{"formula": "RbFeTi3O8", "sg": "Cm, no. 8", "xc": "PBE+U", "volume [Å³ per atom]": 12.2}
{"formula": "CoSe", "sg": "P63/mmc", "xc": "rSCAN", "density of states within about 0.2 eV of the Fermi level [states/eV per atom]": 0.800, "mean Fermi velocity [10⁵ m/s]": 3.446}
{"formula": "AlB3N2Sb2", "sg": "P3m1, no. 156", "case": "at 1 GPa", "xc": "RPBE", "density of states within about 0.2 eV of the Fermi level [states/eV per atom]": 0.222}
{"formula": "Pt4VSi3", "sg": "Pm, no. 6", "xc": "PBE", "remark": "doubtful: it includes the strain energy of another functional's geometry", "formation energy [eV per atom]": -0.48}
{"formula": "B1 titanium carbide", "xc": "LDA", "density of states within about 0.2 eV of the Fermi level [states/eV per atom]": 0.149, "shear modulus (Hill average) [GPa]": 198.2, "Young's modulus (Hill average) [GPa]": 482.8, "elastic constant C11 [GPa]": 596.5, "elastic constant C12 [GPa]": 129.9, "elastic constant C44 [GPa]": 177.7, "measured": "shear modulus 182 GPa (cubic, 293 K, polycrystal average from single-crystal data), Young's modulus 451 GPa (fcc), C11 500 GPa (NaCl structure), C12 113 GPa (NaCl structure), C44 175 GPa (NaCl structure)"}
{"formula": "pyrite-type nickel disulfide", "sg": "Pa-3, no. 205", "xc": "PBEsol", "lattice constant a [Å]": 5.520, "density [g/cm³]": 4.849, "mean distance to the nearest neighbour [Å]": 2.162, "shortest distance from Ni to its first shell of neighbours [Å]": 2.320, "longest distance from Ni to its first shell of neighbours [Å]": 2.320, "measured": "a = 5.687 Å, density 4.47 g/cm³ (vaesite, from X-ray cell)"}
{"formula": "LiCuH2", "sg": "I-42d, no. 122", "xc": "optB88-vdW", "remark": "doubtful", "hole mass (harmonic mean over directions) [m_e]": 0.896}
{"formula": "Nb2WTaO8", "sg": "Pmmm, no. 47", "xc": "PET-OMat-S (machine-learned potential)", "remark": "doubtful: it relaxed to a cell whose proportions differ from the given one's by over 8%", "shear modulus (Hill average) [GPa]": 84.36, "Young's modulus (Hill average) [GPa]": 223.3}
{"formula": "Zr2Ni2Ge3Si", "sg": "Pm, no. 6", "xc": "MACE-MPA-0 (machine-learned potential)", "formation energy [eV per atom]": -0.50}
{"formula": "CsCrAs2O7", "sg": "P-1, no. 2", "xc": "PBE+U", "largest spin moment on one atom [μB]": 2.920}
{"formula": "Cd2Zn2Se3Te", "sg": "Pmm2, no. 25", "case": "sheared by +3.6% between the [001] and [010] axes", "xc": "PBE", "remark": "without LO-TO splitting", "highest zone-center phonon [cm⁻¹]": 196}
{"formula": "1T-hafnium disulfide", "xc": "optB88-vdW", "elastic constant C33 [GPa]": 46.64, "elastic constant C44 [GPa]": 12.65, "Poisson's ratio (Hill average)": 0.223}
{"formula": "SnSi3O8", "sg": "C2", "xc": "PBEsol", "volume [Å³ per atom]": 15.6}
{"formula": "La2NF2Br", "sg": "P-6m2, no. 187", "case": "keeping the Y2NF2Br lattice", "xc": "LDA", "mean distance to the nearest neighbour [Å]": 2.344, "mean distance from the La site to its first shell of neighbours [Å]": 2.268}
{"formula": "RuCuBC", "sg": "Amm2, no. 38", "case": "keeping the CoCuBC lattice", "xc": "PBEsol", "mean distance to the nearest neighbour [Å]": 1.841, "mean distance from the Ru site to its 7 nearest neighbours [Å]": 2.197}
{"formula": "Al2TaVO8", "sg": "Cm, no. 8", "xc": "PET-OMat-S (machine-learned potential)", "bulk modulus [GPa]": 167}
{"formula": "CuBiO2", "sg": "P3m1", "case": "at 16 GPa", "xc": "mBJ", "electron effective mass [electron masses]": 0.66}
{"formula": "HfVMoSi6", "sg": "P2, no. 3", "xc": "WC", "remark": "doubtful: it includes the strain energy of another functional's geometry", "formation energy [eV per atom]": -0.51}
{"formula": "Lu2TaNbO8", "sg": "C2, no. 5", "xc": "HSE06@PBE", "calculated smallest direct gap [eV]": 5.838}
{"formula": "In8TeSeS6", "sg": "Cm, no. 8", "xc": "PBE", "shortest distance from Se to its first shell of neighbours [Å]": 2.673, "longest distance from Se to its first shell of neighbours [Å]": 2.687}
{"formula": "NiZnInBi", "sg": "P3m1, no. 156", "case": "(0001) biaxial strain, ε = +1.5%", "xc": "PBEsol", "lattice constant a [Å]": 4.340, "lattice constant c [Å]": 4.966, "density [g/cm³]": 9.180, "mean distance to the nearest neighbour [Å]": 2.567, "shortest distance from Bi to its first shell of neighbours [Å]": 2.723, "longest distance from Bi to its first shell of neighbours [Å]": 3.258}
{"formula": "KF", "sg": "Fm-3m", "case": "+1.5% uniaxial strain along [111]", "xc": "HSE06@PBE", "calculated band gap [eV]": 8.36, "measured": "unstrained KF (Fm-3m): band gap 10.8 eV"}
{"formula": "Zn4SSeTe2", "sg": "Cm, no. 8", "xc": "HSE06@PBE", "calculated smallest direct gap [eV]": 1.276}
{"formula": "MgAl2ZrO6", "sg": "R32, no. 155", "xc": "PBE", "density [g/cm³]": 4.536, "mean distance to the nearest neighbour [Å]": 1.927, "lattice constant a [Å]": 5.154, "lattice constant c [Å]": 12.68, "mean distance from the Mg site to its 3 nearest neighbours [Å]": 2.011}
{"formula": "PdAg5Sn2", "sg": "Pmm2, no. 25", "xc": "PET-OMat-S (machine-learned potential)", "bulk modulus [GPa]": 80}
{"formula": "SrCu2Sb2", "sg": "P4/nmm, no. 129", "case": "(001) biaxial strain, ε = -0.5%", "xc": "PET-OMAD-S (machine-learned potential)", "volume [Å³ per atom]": 21.6}
{"formula": "La2ScAlO6", "sg": "Fm-3m, no. 225", "xc": "PBEsol", "volume [Å³ per atom]": 11.8}
{"formula": "MgInAlO4", "sg": "R3m, no. 160", "case": "at 3 GPa", "xc": "HSE06", "calculated band gap [eV]": 4.19}
{"formula": "GaAl3O6", "sg": "Pm", "xc": "rSCAN", "calculated smallest direct gap [eV]": 3.810, "measured": "GaAl3O6 (alloy, R-3c): band gap 7.88 eV (film, XPS energy-loss onset)"}
{"formula": "Hf2ZrTiO8", "sg": "Pmm2, no. 25", "xc": "PBEsol", "formation energy [eV per atom]": -3.44}
{"formula": "Y2MnFeO6", "sg": "P-6m2, no. 187", "case": "at 16 GPa", "xc": "PBE", "remark": "not the ground state", "magnetic moment [μB per atom]": 0.77}
{"formula": "AuTlSe2", "sg": "I-4m2, no. 119", "case": "(001) biaxial strain, ε = -1%", "xc": "r2SCAN", "volume [Å³ per atom]": 25.7}